r2SCAN+D4 run on silver iodate (Pca2₁, orthorhombic) finished: cell volume per atom = 15.2 Å³/atom; vs measured: volume = 15.94 Å³/atom (diffraction)
BLYP run on Ge₃NaP₃ (Pmc2₁, orthorhombic) finished: cell volume per atom = 25.3 Å³/atom; vs measured: volume = 22.51 Å³/atom (93 K, diffraction)
DFT (PBEsol) run on titanium trisulfide (P2₁/m, monoclinic) finished: cell volume per atom = 18.1 Å³/atom; vs measured: volume = 18.12 Å³/atom (293 K, diffraction)
BEEF-vdW run on Bi₃CsSe₅ (Pnma, orthorhombic) finished: cell volume per atom = 35.0 Å³/atom; vs measured: volume = 32.86 Å³/atom (293 K, diffraction)